[DFT-r2SCAN] intermetallic TiAlNb₅Ru₇ (space group Amm2): formation energy = -0.45 eV/atom
[WC] intermetallic AuGaAl (space group F4̄3m), (001) biaxial strain, ε = +1.5%: volume = 18.8 Å³/atom
[rev-vdW-DF2] SrGeF₂I₂ (space group R3̄m) (remark: doubtful): mean electron effective mass = 0.48 m_e
[DFT-PBEsol] W₂Mn₃Si (tungsten manganese silicide) (space group P6₃/mmc), ε_[0001] = -3.6%, uniaxial: net magnetic moment = 0.61 μB/atom
[DFT-PBEsol] ScNi₂Si₂ (scandium nickel silicide) (space group I4/mmm), at the lattice parameters of LaNi₂Si₂: resistivity times mean free path, ρλ (along c) = 8.826 10⁻¹⁶ Ω m²
[PET-MAD-S 1.6 (machine-learned potential)] HgZnTe2 (space group R3m): volume = 31.9 Å³/atom
[HSE06@PBE] GeSb₂Te₄ (GST124), two-dimensional structure, +1% in-plane uniaxial strain perpendicular to the shortest lattice vector, other dimensions fixed (remark: doubtful): electron affinity = 4.12 eV
[DFT-PBEsol] CeOSe (space group F4̄3m) (remark: doubtful): mean electron effective mass = 4.32 m_e
[DFT-PBEsol] K₂SbNbO₆ (space group Pmm2), (100) biaxial strain, ε = -2%: theoretical smallest direct gap = 1.782 eV
[DFT-PBEsol] TiReS₄ (titanium rhenium sulfide), two-dimensional structure, biaxially strained in plane by +1.5%: work function = 5.86 eV
[MACE-MPA-0+D3(BJ) (machine-learned potential)] Se (selenium) (space group P3₂21): volume = 29.7 Å³/atom; vs experimental value: Se (P21/c): volume = 30.28 Å³/atom (diffraction)
[DFT-PBE] Li₄TiO₄ (lithium orthotitanate) (space group Cmcm), ε_[001] = -0.5%, uniaxial: energy relative to the unstrained cell = 0.109 meV/atom, uniaxial stress, positive in tension = -0.644 GPa
[DFT-PBE] MoTe₂ (molybdenum ditelluride), two-dimensional structure: electron affinity = 3.79 eV
[DFT-PBEsol] CdNiO₂ (cadmium nickel oxide) (space group Pmmm): largest spin moment on one atom = 1.418 μB
[DFT-PBE] ZrGeSi₄N₈ (space group Pm), (001) biaxial strain, ε = -1.2%: volume = 11.8 Å³/atom
[PET-OMat-S+D3(BJ) (machine-learned potential)] ordered In₀.₅Ga₀.₅As (space group Cm), Cm site ordering, fraction of unlike pairs = 56%: volume = 25.7 Å³/atom
[CHGNet 0.3.0+D3(BJ) (machine-learned potential)] β-tin(IV) nitride, ε_[0001] = -1.5%, uniaxial: volume = 17.0 Å³/atom
[DFT-PBEsol] intermetallic Os₂FeSn (space group Fm3̄m): elastic constant C12 = 202.7 GPa, elastic constant C44 = 120.1 GPa, largest spin moment on one atom = 2.981 μB, Poisson's ratio (Hill average) = 0.330, longitudinal speed of sound in a polycrystal = 4.901 km/s, transverse speed of sound in a polycrystal = 2.470 km/s
[PBE+D3(BJ)] Ga₃In₃S₂Se₄ (space group Cm): volume = 25.7 Å³/atom
[DFT-PBEsol] Ta (tantalum metal) (space group Im3̄m), (001) biaxial strain, ε = +0.5%: volume = 17.8 Å³/atom; vs experimental value: unstrained Ta (Im-3m): volume = 18.01 Å³/atom (diffraction)
[DFT-PBE] Cs2AgSbI6 (space group P4/mmm): lattice constant a = 6.054 Å, lattice constant c = 12.43 Å, density = 4.581 g/cm³, mean distance to the nearest neighbour = 3.225 Å, shortest distance from Cs to its first shell of neighbours = 4.027 Å, longest distance from Cs to its first shell of neighbours = 4.315 Å
[RPBE] As₂Se₃ (arsenic selenide), two-dimensional structure: electron affinity = 4.39 eV
[PBE+D3(BJ)] Ga4TeSeS2 (space group P3m1), -3.6% biaxial strain in the (0001) plane (remark: doubtful): energy relative to the unstrained cell = 24.53 meV/atom
[PBE+D3(BJ)] ceria (cerium dioxide): lowest optical phonon at the zone centre (negative if imaginary) = 297.5 cm⁻¹
[DFT-PBE] PdNi₃Ge₄ (palladium nickel germanide) (space group Pm), at 3 GPa: volume = 14.2 Å³/atom
[MACE-MPA-0 (machine-learned potential)] Cs2AgMnF6 (space group Fm-3m) (remark: without LO-TO splitting): highest zone-center phonon frequency = 360 cm-1
[PET-OMat-S (machine-learned potential)] TaIrCoAl (space group P4mm): shear modulus (Hill average) = 93.81 GPa, Young's modulus (Hill average) = 245.7 GPa, elastic constant C11 = 337.2 GPa, elastic constant C12 = 132.4 GPa, elastic constant C13 = 167.7 GPa, elastic constant C33 = 324.3 GPa
[DFT (LDA)] Na₅AgF₆ (sodium silver fluoride) (space group P2/m), ε_[100] = +1.6%, uniaxial (remark: doubtful): hole mass (harmonic mean over directions) = 8.842 m_e
[MACE-MPA-0 (machine-learned potential)] intermetallic FeCoNi (space group P3m1): volume = 11.3 Å³/atom
[WC] Mn₄GaAlB₄ (manganese gallium aluminum boride) (space group Cmmm): density of states within about 0.2 eV of the Fermi level = 0.603 states/eV per atom, spin polarisation near the Fermi level = 21.55 %, largest spin moment on one atom = 0.292 μB
[MACE-MPA-0 (machine-learned potential)] PtAs2 (space group P-3m1), started as P31m (remark: doubtful: it includes the strain energy of another functional's geometry): energy relative to the pyrite structure = 360.3 meV/atom
[DFT-PBEsol] La2Ti2O7 (space group Fd-3m), on the lattice of La2Zr2O7: theoretical band gap = 2.64 eV; vs experimental value: unstrained La2Ti2O7 (monoclinic perovskite, P21): band gap = 3.8 eV